rev-vdW-DF2 run on ZrPbS₄ in P3m1 finished: volume per atom = 24 Å³/atom
PET-OMat-S (machine-learned potential) run on α-cristobalite-like carbon dioxide finished: volume per atom = 8 Å³/atom; vs measured: CO2 (Pa-3): volume = 14.82 Å³/atom (150 K, diffraction)
LDA run on KRbFBr in Pmmm, at p = 2 GPa finished: volume per atom = 23 Å³/atom
PBEsol run on Cd₂SSe in P3m1 (remark: doubtful) finished: volume per atom = 26 Å³/atom
PBEsol run on Ba₂ZnN₂ in I4/mmm finished: volume per atom = 22 Å³/atom; vs measured: volume = 22.51 Å³/atom (diffraction)
LDA run on TlAlSe₂ in I4/mcm finished: volume per atom = 24 Å³/atom
PET-OMAD-S (machine-learned potential) run on SnGe in P6₃mc, (112̄0) biaxial strain, ε = -1.2% finished: volume per atom = 28 Å³/atom
PET-OMAD-S (machine-learned potential) run on caesium silver bismuth bromide in P4/mmm finished: volume per atom = 36 Å³/atom